Calculated properties

Formula & Space group & System & Functional & Cell volume per atom [Å³/atom] & measured \\
\hline
monoclinic Ga$_3$P$_2$Sb & Cm & - & PET-OMAD-S (machine-learned potential) & 22.6 & - \\
Ruddlesden–Popper Sr3Ti2O7 & I4/mmm & -1.6% biaxial strain in the (001) plane & r2SCAN+D3(BJ)-ATM & 12.5 & unstrained Sr3Ti2O7 (I4/mmm): volume = 12.92 Å³/atom (diffraction) \\